Task: estimate the WC result for WTaCSi (P3m1, trigonal).
Answer: mean atomic volume 13.1 Å^3/atom

Task: estimate the MACE-MPA-0 (machine-learned potential) result for TaNbC (P3m1).
Answer: softest optical mode frequency at q = 0 (negative if unstable) 133.2 cm^-1

Q: What does PET-OMAD-S (machine-learned potential) give for cooperite (platinum(II) sulfide) (at a pressure of 2.5 GPa)?
A: The Hill shear modulus is 27.18 GPa, the Hill-averaged Young's modulus is 76.80 GPa, the elastic stiffness c11 is 192.4 GPa, the elastic stiffness c12 is 74.05 GPa, the elastic stiffness c13 is 149.3 GPa and the elastic stiffness c33 is 328.4 GPa.

Task: estimate the PBE+D3 result for rock-salt lanthanum phosphide (Fm-3m, cubic) (uniaxial [001] strain of +0.75%).
Answer: mean atomic volume 27.2 Å^3/atom
In the lab, unstrained LaP (Fm-3m) shows a volume of 27.34 Å³/atom (diffraction).

Task: estimate the PBEsol result for rock-salt scandium nitride.
Answer: length of lattice vector a 4.465 Å, crystallographic density Dx 4.399 g/cm³, average nearest-neighbor distance 2.233 Å and average distance from N to its 6 nearest neighbors 2.233 Å
In experiments on ScN (Fm-3m), a = 4.502 Å (rocksalt) and the density is 4.21 g/cm³ (cubic, theoretical density).

Q: What does RPBE+SOC give for rock-salt zirconium carbide?
A: The average DOS within approximately ±0.2 eV of the Fermi level is 0.146 states/eV per atom.

Q: What does PBEsol give for ZrHfC2 (P-6m2)?
A: The bulk modulus is 243 GPa.

Task: estimate the LDA result for NbCo2Al (P4/mmm, tetragonal) (fixed NbRu2Al cell) (remark: without LO-TO splitting).
Answer: highest-frequency Γ mode without LO–TO splitting 287 cm^-1

Q: What does PBEsol give for ZrTaCN (P4/mmm, tetragonal)?
A: The crystallographic density Dx is 10.87 g/cm³, the average nearest-neighbor distance is 2.245 Å, the length of lattice vector a is 3.174 Å, the cell length c is 4.520 Å and the avg. NN distance at the Zr site (6 neighbors) is 2.250 Å.

Task: estimate the PBE result for CsCl-type ruthenium aluminide.
Answer: E_f -0.64 eV per atom
In experiments on it, the formation enthalpy is -120 kJ/mol, or -0.64 eV/atom.

Q: What does PBEsol give for MgTe (Cmc21)?
A: The bulk modulus is 36 GPa.

Q: What does PBEsol on HSE06 bands + SOC give for InAlP2 (P3m1, trigonal) (-1.6% equibiaxial strain in (0001))?
A: The 300 K electron mobility averaged over x, y and z is 177.2 cm²/(V s), the average electron mobility μe parallel to the strain plane at 300 K is 168.3 cm²/(V s), the mobility of electrons along the normal to the strained plane at T = 300 K is 195.2 cm²/(V s), the hole mobility μh at 300 K (averaged over directions) is 159.9 cm²/(V s), the average hole mobility in the strained plane at 300 K is 202.2 cm²/(V s) and the p-type carrier mobility at 300 K, perpendicular to the plane of applied strain is 75.48 cm²/(V s).
When Al0.5In0.5P (alloy, F-43m) is measured, the electron mobility is 400 cm²/(V s) (1e+17 carriers per cm³, 300 K, n-type, Se-doped).

Q: What does PBEsol give for VRuSi (F-43m, cubic) (remark: without LO-TO splitting)?
A: The highest-frequency Γ mode without LO–TO splitting is 292 cm^-1.

Task: estimate the HSE06@PBE result for CdZn2O3 (I-4m2, tetragonal).
Answer: calculated minimum direct energy gap 1.731 eV

Task: estimate the PET-MAD-S 1.6 (machine-learned potential) result for LaOCl (P4/nmm) (at 3 GPa).
Answer: lattice thermal conductivity (κxx + κyy + κzz)/3 at 300 K 8.038 W/mK, phonon thermal conductivity perpendicular to the c-axis at 300 K 10.39 W/mK, κph ∥ c at 300 K 3.341 W/mK and average κL at 300 K (isotopically pure) 8.145 W/mK

Q: What does HSE06@PBE give for CuAu-ordered InGaP2 (P-4m2) (+1% biaxial strain in the (001) plane)?
A: The calculated energy gap is 1.69 eV.
Measurements on InGaP2 (phase not stated) find a band gap of 1.83 eV (p-type layer in tandem cell).

Q: What does LDA give for TiAg3 (P4/mmm)?
A: The average DOS within approximately ±0.2 eV of the Fermi level is 0.836 states/eV per atom and the average Fermi velocity is 3.710 10⁵ m/s.

Task: estimate the PBEsol result for GaBP2 (R3m) (+1.8% shear strain between [0001] and [1-100]).
Answer: average nearest-neighbor distance 2.066 Å, shortest Ga nearest-neighbour distance 2.244 Å and longest Ga–X distance (X = first-shell neighbor) 2.333 Å

Q: What does vdW-DF-cx give for LiI (lithium iodide) (Fm-3m, cubic)?
A: The mean atomic volume is 26.9 Å^3/atom.
Experiment gives LiI (Fm-3m) a volume of 27.00 Å³/atom (diffraction).

Task: estimate the r2SCAN+SOC result for TiTa2NbGe4 (I-4m2, tetragonal) (remark: doubtful: it includes the strain energy of another functional's geometry).
Answer: E_f -0.15 eV per atom

Task: estimate the rSCAN result for Zn2SeO (P-4m2, tetragonal) (remark: doubtful: it includes the strain energy of another functional's geometry).
Answer: E_mix (ref. ZnSe and ZnO, both F-43m) 176.1 meV per atom

Q: What does PBE0@PBE give for ZnSe (zinc selenide) (+1% equibiaxial strain in (001))?
A: The calculated energy gap is 3.03 eV.
In experiments on unstrained ZnSe (zincblende, F-43m), the band gap is 2.67 eV.

Task: estimate the PBEsol result for hcp scandium (at a pressure of 2 GPa).
Answer: elastic stiffness c13 34.92 GPa, elastic stiffness c33 115.3 GPa, elastic stiffness c44 34.34 GPa, ν_VRH 0.261, longitudinal acoustic velocity (polycrystalline average) 5.877 km s⁻¹ and aggregate shear-wave velocity VS 3.343 km s⁻¹
As measured, Sc (P63/mmc) at ambient pressure has a C13 of 29.5 GPa (single crystal, 300 K), a C44 of 27.7 GPa (single crystal), a longitudinal speed of sound of 5.57 km/s (polycrystal, transducer transit time) and a transverse speed of sound of 3.07 km/s. As measured, Sc (hcp, P63/mmc) at ambient pressure has a C33 of 107 GPa (300 K). As measured, Sc (α, P63/mmc) at ambient pressure has a Poisson's ratio of 0.279.

Task: estimate the PBEsol result for zinc-blende aluminum phosphide (F-43m, cubic) (remark: without LO-TO splitting).
Answer: highest-frequency Γ mode without LO–TO splitting 435 cm^-1
When it is measured, the zone-centre TO phonon is 54.6 meV (300 K).